compound & space group & system & theory & remark & result & observed \\
\hline
Si5C3Ge2 & R3m & - & PET-MAD-S 1.6 (machine-learned potential) & without LO-TO splitting & maximum zone-center phonon frequency (no LO-TO splitting) 814 cm^-1 & - \\
ordered Mo0.5W0.5SSe & P-6m2 & biaxially strained by +1.5% in the (0001) plane & PBE0@PBE & - & calculated electronic band gap 1.74 eV & Mo0.5W0.5SSe (alloy, P63/mmc): optical gap = 1.74 eV (nanostructure, UV-Vis absorbance) \\
CdS & Cmcm & on the lattice of MnS & r²SCAN & - & incompressibility 68 GPa & unstrained CdS (P63mc): bulk modulus = 64.3 GPa \\
ordered In0.5Ga0.5AlSe3 & R3 & - & GGA-PBEsol & doubtful: the gap is so narrow that the bands may be crossed or inverted & calculated E_g^dir 0.266 eV & - \\
PdPtSi2 & Pmn21 & +3% (001) biaxial strain, out-of-plane dimension fixed & GGA-PBE & - & density of electronic states g(E) within roughly 0.2 eV on either side of the Fermi level 0.276 states/eV per atom; strain energy per atom 27.35 meV atom⁻¹; average in-plane stress (tensile positive) 8.970 GPa & - \\
Ca2Hg2CTe & P-6 & - & PET-OMat-S (machine-learned potential) & without LO-TO splitting & maximum zone-center phonon frequency (no LO-TO splitting) 273 cm^-1 & - \\
CaNi4O8 & R-3m & - & GGA-PBEsol & - & maximum local spin moment 1.173 μ_B & - \\
SrSnO2 & P21/m & - & GGA-PBEsol & - & m_e* 0.95 m_0 & - \\
CrRe13B6 & P3m1 & - & GGA-PBE & - & average volume per atom 12.0 Å³/atom & - \\
LaLuTaNbO8 & P2 & biaxially strained by +1% in the (010) plane & r²SCAN & - & m_e* 2.94 m_0 & - \\
ZrW2MoN4 & P2/m & - & PET-OMAD-S (machine-learned potential) & - & incompressibility 327 GPa & - \\
ordered Sc0.75Al0.25N & P4/mmm & +1.2% axial strain in the [110] direction & HSEsol & - & calculated electronic band gap 1.02 eV & - \\
In3Sb & Fm-3m & - & GGA-PBEsol & - & mass per unit volume 7.423 g/cm³; avg. NN distance r_NN 3.236 Å; lattice constant a 7.472 Å; average nearest-neighbor distance at the 8-coordinate In site 3.236 Å & - \\
MgPbZr2S6 & Pmm2 & - & GGA-PBEsol & - & largest Zr–ligand distance in the first coordination shell 2.691 Å & - \\
ordered GaTe0.25Se0.5S0.25 & P3m1 & - & PBE+D3(BJ) & without LO-TO splitting & maximum zone-center phonon frequency (no LO-TO splitting) 317 cm^-1 & - \\
Al2B4N3P3 & Amm2 & - & r2SCAN+rVV10 & - & enthalpy of formation -0.40 eV/atom & - \\